Calculations on InTaO4 in Cmcm with HSE06 yield a calculated energy gap of 4.71 eV.
Calculations on Mo2S2SeTe in P3m1, No. 156 (under biaxial strain of -3% in the (0001) plane, other dimensions fixed) with rev-vdW-DF2 yield a calculated energy gap of 0.56 eV.
Calculations on CoIn2 in Fddd, No. 70 (at 2.5 gigapascals) with HSE06 yield a calculated energy gap of 0.00 eV.
With AM05, we obtain for TiNbMn4 in P-3m1, No. 164 a calculated energy gap of 0.00 eV.
With MS2, we obtain for beta-mercuric sulfide in F-43m, No. 216 ((001) in-plane biaxial strain of +1.5%) a calculated energy gap of 0.00 eV. Experimentally, HgS (F-43m) has an optical gap of 0.54 eV (film, absorption edge from transmission and reflection).
Calculations on CaGe4O9 in C2 (-1% biaxial strain in the (010) plane) with GW (G0W0@r2SCAN) yield a calculated energy gap of 5.86 eV.
With HSE06, we obtain for barium zincate (BaZnO2) in P3_121, No. 152 (-1% uniaxial deformation along [0001]) a calculated energy gap of 4.01 eV.
With PBEsol, we obtain for PtCuNi2Al4 in Amm2, No. 38 a calculated energy gap of 0.00 eV.
Calculations on SbInF6 in R-3 (-2.25% biaxial strain in the (0001) plane) with MGGAC yield a calculated energy gap of 3.72 eV.
Calculations on InGaAl8As4P6 in Pm (-1.5% biaxial strain in the (001) plane) with GLLB-SC yield a calculated energy gap of 2.21 eV.
With PBEsol, we obtain for Fe3Pt2Co5 in P4/mmm a calculated energy gap of 0.00 eV.
Calculations on a 2D slab of HfZrTaS6 (strained +1.2% along both in-plane axes) with HSE06 yield a calculated energy gap of 0.00 eV.
With r2SCAN-L, we obtain for V3Mo4 in I4/mmm a calculated energy gap of 0.00 eV.
With PBEsol, we obtain for B2 rhodium aluminide in Pm-3m, No. 221 ((110) in-plane biaxial strain of -2%) a calculated energy gap of 0.00 eV.
Calculations on KGa6 in Pm-3m, No. 221 with HSE06 yield a calculated energy gap of 0.00 eV.
Calculations on AgCuSe6 in C2/m (+2% biaxial strain in the (100) plane) with HSE06 yield a calculated energy gap of 0.00 eV.
With MS2, we obtain for CuAgAl2S3Te in Cm a calculated energy gap of 1.31 eV.
Calculations on Fe3CoMnNi in P4mm (+1.6% biaxial strain in the (001) plane) with PBEsol+SOC yield a calculated energy gap of 0.00 eV.
Calculations on ZrPt2S6 in C2/m, No. 12 (-1.5% uniaxial deformation along [010]) with CAM-B3LYP yield a calculated energy gap of 4.75 eV.
With HSE06, we obtain for Y2HgAl in P4/mmm, No. 123 a calculated energy gap of 0.00 eV.
With HISS, we obtain for NpPd2Si2 in I4/mmm a calculated energy gap of 0.00 eV.
With r2SCAN, we obtain for Ga5InP4Sb2 in P3m1, No. 156 a calculated energy gap of 0.00 eV.
Calculations on MgTi3N in Pm-3m with HSE06 yield a calculated energy gap of 0.00 eV.
Calculations on Pd2CuSn in P4/mmm, No. 123 with PBEsol+DMFT yield a calculated energy gap of 0.00 eV.
Calculations on LiNbIrAl in P-42m, No. 111 ((100) in-plane biaxial strain of +0.8%) with HSE06 yield a calculated energy gap of 0.00 eV.
With DD-RSH-CAM, we obtain for Na2H4InO4F in P4/nmm, No. 129 a calculated energy gap of 8.40 eV.
With HSEsol, we obtain for InAl3N2As2 in Cmm2, No. 35 a calculated energy gap of 0.00 eV.
With GW (G0W0@PBE), we obtain for NaBaTiBiO6 in F-43m (+1% biaxial strain in the (001) plane) a calculated energy gap of 2.28 eV.
With PBEsol, we obtain for Hf3TiRh4Ge4 in Pm a calculated energy gap of 0.00 eV.
Calculations on C3H8ClNO4 in P2_1/c, No. 14 (at 4 gigapascals) with PBE0 yield a calculated energy gap of 9.26 eV.
With rSCAN, we obtain for RbAuF6 in R-3, No. 148 (under biaxial strain of +1% in the (0001) plane, other dimensions fixed) a calculated energy gap of 2.85 eV.
With PBEsol, we obtain for HfAuSi2 in P4/nmm, No. 129 a calculated energy gap of 0.00 eV.